Simulation summary

According to GGA-PBEsol, GaBN2 in R3m has a calculated lowest direct bandgap of 3.311 eV. At the GW (G0W0 from PBE) level, ordered Al0.5Ga0.5P0.75As0.25 in Pm, No. 6 (at 1 GPa) shows a calculated lowest direct bandgap of 2.143 eV. At the PBE0@PBE level, Sr2ZrSnO6 in I4/m, No. 87 (on the lattice of Ba2ZrSnO6) shows a calculated lowest direct bandgap of 6.201 eV. At the HSE06@PBE level, Ga3PAs2 in Cm, No. 8 (+2% uniaxial strain along [010], other dimensions held) shows a calculated lowest direct bandgap of 1.133 eV. According to PBE+D3, ordered Ga0.5Al0.5N in P3m1, No. 156 (-1% biaxial strain in the (0001) plane) has a calculated lowest direct bandgap of 2.715 eV. At the GGA-PBEsol level, ordered Ba0.5Ca0.5TiO3 in Amm2, No. 38 shows a calculated lowest direct bandgap of 2.567 eV. At the DFT-LDA level, Ge4SnSeTe4 in R3m shows a calculated lowest direct bandgap of 0.462 eV. According to rev-vdW-DF2, ordered GeS0.25Se0.75 in Pm, No. 6 (at 3 GPa) has a calculated lowest direct bandgap of 0.829 eV. According to PBE+D3(BJ), AlBNP in P-6m2, No. 187 (+2% uniaxial strain along [11-20]) has a calculated lowest direct bandgap of 0.476 eV. In experiments on BiI (C2/m), the band gap is 0.17 eV (roughly, a direct gap, at 80 K, by angle-resolved photoemission, on a single crystal). At the HSE06@PBE level, alpha-BiI shows a calculated lowest direct bandgap of 0.958 eV. At the DFT-LDA level, Y3Sc2In3N8 in Cm, No. 8 (+3% biaxial strain in the (010) plane) shows a calculated lowest direct bandgap of 0.851 eV. According to GGA-PBEsol, Sc5Al3N8 in R-3m has a calculated lowest direct bandgap of 1.446 eV. Experiment gives unstrained NiAs2 (β, rammelsbergite, marcasite type, Pnnm) a band gap of 0.05 eV (ceramic, thermal gap, approximate, from data at 400-500 K, resistivity vs temperature). At the GGA-PBE level, NiAs2 in C2/c, No. 15 (+2% uniaxial strain along [001]) shows a calculated lowest direct bandgap of 0.298 eV. According to GW (G0W0 from PBE), ScInO3 in R-3 has a calculated lowest direct bandgap of 4.855 eV. At the DFT-LDA level, tetragonal SiS2 in I-42d, No. 122 (on the lattice of GeS2) shows a calculated lowest direct bandgap of 3.043 eV. According to rev-vdW-DF2, P4S5 in P21/m, No. 11 has a calculated lowest direct bandgap of 2.106 eV. Experiment gives unstrained ZnO (wurtzite, P63mc) a band gap of 3.37 eV (bulk). At the GLLB-SC level, rock-salt ZnO in Fm-3m, No. 225 (-1.6% biaxial strain in the (001) plane) shows a calculated lowest direct bandgap of 3.426 eV. At the GGA-PBEsol level, Hf2ZrGeO8 in C2/m, No. 12 shows a calculated lowest direct bandgap of 2.006 eV. At the r²SCAN+D3(BJ) level, Ga4SeS3 in P3m1 (-0.8% biaxial strain in the (0001) plane) shows a calculated lowest direct bandgap of 2.001 eV. At the PW91 level, Ca2Mg4SbBi3 in Cm, No. 8 shows a calculated lowest direct bandgap of 0.714 eV. According to PBE+rVV10L, a sheet of ZrTi3S8 has a calculated lowest direct bandgap of 0.244 eV. According to DFT-LDA, InAl5P6 in P3m1, No. 156 has a calculated lowest direct bandgap of 1.885 eV. At the PW91 level, Na2KScF6 in Fm-3m, No. 225 shows a calculated lowest direct bandgap of 5.266 eV. At the PW91 level, B12PbSn in P4/mmm, No. 123 (at 12 GPa) shows a calculated lowest direct bandgap of 0.897 eV. According to PBE0@PBE, ordered GeS0.25Se0.5Te0.25 in Pm, No. 6 (-0.75% uniaxial strain along [100]) has a calculated lowest direct bandgap of 1.854 eV. At the SCAN level, ordered Sn0.5Ge0.5N in Ima2, No. 46 (+1% biaxial strain in the (001) plane) shows a calculated lowest direct bandgap of 1.757 eV. At the GGA-PBEsol level, KLaTi2O6 in I-42m shows a calculated lowest direct bandgap of 2.003 eV. According to HSE, sulvanite Cu3NbS4 has a calculated lowest direct bandgap of 3.182 eV. In the lab, SiO2 (P42/mnm) shows an optical gap of 8.75 eV (single crystal, 290 K, optical absorption threshold). According to r²SCAN, stishovite (SiO2) in P42/mnm, No. 136 has a calculated lowest direct bandgap of 6.083 eV. Experimentally, MoTe2 (P63/mmc) has a smallest direct gap of 1.06 eV (roughly, as the A exciton's energy, at an unstated temperature, by spectroscopic ellipsometry, on exfoliated multilayer flakes). According to HSE, 2H-MoTe2 in P63/mmc has a calculated lowest direct bandgap of 1.413 eV. At the HSE06@PBE level, SiCO4 in Cmmm (at 8 GPa) shows a calculated lowest direct bandgap of 4.078 eV. In experiments on CuTaS3 (Pnma), the band gap is 1.24 eV (photoluminescence). According to r²SCAN0, CuTaS3 in Pnma, No. 62 (remark: doubtful: the step to a band edge, which was taken from another method's bands, may not hold here) has a calculated lowest direct bandgap of 2.006 eV.